At the mBEEF level, MoFe2GaN (P4/mmm) shows a DOS within ~0.2 eV of E<sub>F</sub> of 0.454 states/eV per atom, a spin polarisation of the electronic states near the Fermi level of -75.71 % and a maximum atom-resolved spin moment of 2.218 μB.

According to PET-MAD-S 1.6 (machine-learned potential), cubic Sc<sub>2</sub>SnSe<sub>4</sub> (Fd-3m) has a Hill shear modulus of 3.24 GPa, a Hill Young's modulus E<sub>H</sub> of 9.53 GPa, a C<sub>11</sub> of 57.53 GPa, a C<sub>12</sub> of 47.47 GPa, a C<sub>44</sub> of 2.40 GPa and a ν (Hill average) of 0.469.

According to PBEsol, cubic NaGaH<sub>4</sub> (F-43m) has a hole effective mass (harmonic mean over directions) of 0.705 mₑ, a Hill shear modulus of 9.20 GPa, a Hill Young's modulus E<sub>H</sub> of 22.80 GPa, a C<sub>11</sub> of 24.95 GPa and a C<sub>12</sub> of 9.40 GPa.

At the HSE06 level, MgTe (P42/mnm) (at 1 GPa) shows a calculated minimum direct energy gap of 3.376 eV. When MgTe (F-43m) at ambient pressure is measured, the band gap is 3.5 eV (quoted in the Experimental column of Table 1).

According to PBEsol, rhombohedral SrCaNCl (R-3m) has an incompressibility of 58 GPa.

At the PBEsol level, defect chalcopyrite CdGa<sub>2</sub>Te<sub>4</sub> (I-4) shows a volume per atom of 31 Å^3/atom. When CdGa2Te4 (I-4) is measured, the volume is 31.32 Å³/atom (diffraction).

At the SCAN level, hexagonal BaPt<sub>3</sub>Ag<sub>2</sub> (P6/mmm) (remark: doubtful: it includes the strain energy of another functional's geometry) shows an E<sub>f</sub> of -0.5 eV/atom.

According to HSE12s, tetragonal MgZrZn (P4/nmm) (+2.4% biaxial strain in the (001) plane) has a DOS within ~0.2 eV of E<sub>F</sub> of 0.614 states/eV per atom and an average in-plane stress (tensile positive) of -0.485 GPa.

According to TASK, monoclinic Ba<sub>2</sub>AgAuO<sub>4</sub> (C2/m) has a calculated minimum direct energy gap of 1.424 eV.

At the MEAM (force field) level, δ-Al3Ni2 (P-3m1) (+1.5% shear strain between [0001] and [11-20]) shows an E(ε) − E(0) of 0.405 meV per atom and a τ<sub>shear</sub> of 0.612 GPa.

At the HSE06 level, tetragonal NiCuAl<sub>2</sub> (P4/mmm) shows a volume per atom of 12 Å^3/atom.

At the SevenNet-0 (machine-learned potential) level, trigonal HfNb<sub>3</sub>Ga<sub>2</sub>N<sub>2</sub> (P3m1) shows a Hill shear modulus of 44.15 GPa, a Hill Young's modulus E<sub>H</sub> of 121.7 GPa, a C<sub>11</sub> of 209.1 GPa, a C<sub>12</sub> of 126.8 GPa, a C<sub>13</sub> of 149.4 GPa and a C<sub>33</sub> of 237.7 GPa.

According to PBEsol, orthorhombic Cd<sub>3</sub>Hg<sub>2</sub>S<sub>4</sub>Te (Imm2) (+1.5% biaxial strain in the (100) plane) has a volume per atom of 27 Å^3/atom.

According to r²SCAN, monoclinic Pb<sub>2</sub>Nb<sub>2</sub>O<sub>7</sub> (C2/m) has a mean distance between the lead site and the 4 closest atoms of 2.403 angstrom.

According to PBEsol, K3In2Br5 (I4/mmm) (+3.38% shear strain between [110] and [001]) (remark: without LO-TO splitting) has a top zone-centre optical mode of 135 1/cm.

At the PBEsol level, trigonal Ba<sub>2</sub>SrS<sub>3</sub> (P-3m1) shows a lowest zone-center optical phonon frequency (negative if imaginary) of 67.12 1/cm, a mean electronic dielectric constant ε<sub>∞</sub> of 4.977, an average lattice thermal conductivity at room temperature of 4.356 W/m·K, a phonon thermal conductivity κ<sub>ph</sub> in the plane normal to c at room temperature of 4.236 W/m·K, a phonon thermal conductivity along the c-axis at room temperature of 4.597 W/m·K and a κ<sub>l</sub>,avg (300 K, no isotope scattering) of 4.375 W/m·K.

At the PBEsol level, cubic SiN<sub>2</sub> (Pa-3) (+2.4% biaxial strain in the (001) plane) shows a lowest zone-center optical phonon frequency (negative if imaginary) of 380.8 1/cm, a mean electronic dielectric constant ε<sub>∞</sub> of 5.722 and an orientationally averaged refractive index in the long-wavelength limit of 2.392.

According to LDA, trigonal TiPtS<sub>2</sub>Te<sub>2</sub> (P3m1) has a net magnetization of 0.0 μB per atom.

At the LDA level, cubic Lu<sub>3</sub>TlC (Pm-3m) shows a volume per atom of 20 Å^3/atom.

At the PET-MAD-S 1.6 (machine-learned potential) level, orthorhombic RbCsGaF<sub>5</sub> (Pmmm) shows a volume per atom of 20 Å^3/atom.

At the PET-MAD-S 1.6 (machine-learned potential) level, tetragonal CuAsO<sub>4</sub> (I-4) (remark: without LO-TO splitting) shows a top zone-centre optical mode of 788 1/cm.

According to HSE12, W3Ga (Pm-3n) has a DOS within ~0.2 eV of E<sub>F</sub> of 0.263 states/eV per atom.

According to r²SCAN, monoclinic TaAu (P2<sub>1</sub>/m) (on the lattice of VAu) has a mean carrier speed at the Fermi energy of 5.704 10⁵ m/s.

At the HISS level, rhombohedral Y<sub>5</sub>C (R-3m) (on the lattice of La5C) shows a DOS within ~0.2 eV of E<sub>F</sub> of 1.160 states/eV per atom.

At the PET-OMAD-S (machine-learned potential) level, triclinic Ag<sub>2</sub>TlGaSSe<sub>3</sub> (P1) shows a Hill shear modulus of 16.03 GPa, a Hill Young's modulus E<sub>H</sub> of 43.71 GPa, a ν (Hill average) of 0.364, a v<sub>L</sub> (polycrystal) of 3.471 km s⁻¹, a polycrystalline transverse sound velocity of 1.607 km s⁻¹ and a Debye temperature (elastic) of 183.4 K.

At the rVV10 level, monoclinic Pt<sub>3</sub>Pd<sub>6</sub>Tl<sub>2</sub>Cd (C2/m) shows a DOS within ~0.4 eV of E<sub>F</sub> of 0.824 states/eV per atom.

At the PBEsol level, tetragonal CaIrSn (P4/nmm) shows an incompressibility of 73 GPa.

According to HSE06, tetragonal CdGa<sub>2</sub>GeAs<sub>4</sub> (I-42m) has a calculated minimum direct energy gap of 0.790 eV and a hole effective mass (harmonic mean over directions) of 0.127 mₑ.

According to LDA, HfTaAl2 (P4/mmm) has a DOS within ~0.2 eV of E<sub>F</sub> of 0.619 states/eV per atom.

According to r²SCAN, tetragonal Nb<sub>2</sub>V<sub>2</sub>GeSi (P4mm) (remark: without LO-TO splitting) has a top zone-centre optical mode of 411 1/cm.

At the evGW@r2SCAN level, tetragonal In<sub>2</sub>GaP<sub>3</sub> (I-4m2) shows a calculated energy band gap of 1.8 eV.

According to optB88-vdW, SnNb3C2Ge2 (Pmm2) has a DOS within ~0.2 eV of E<sub>F</sub> of 0.617 states/eV per atom.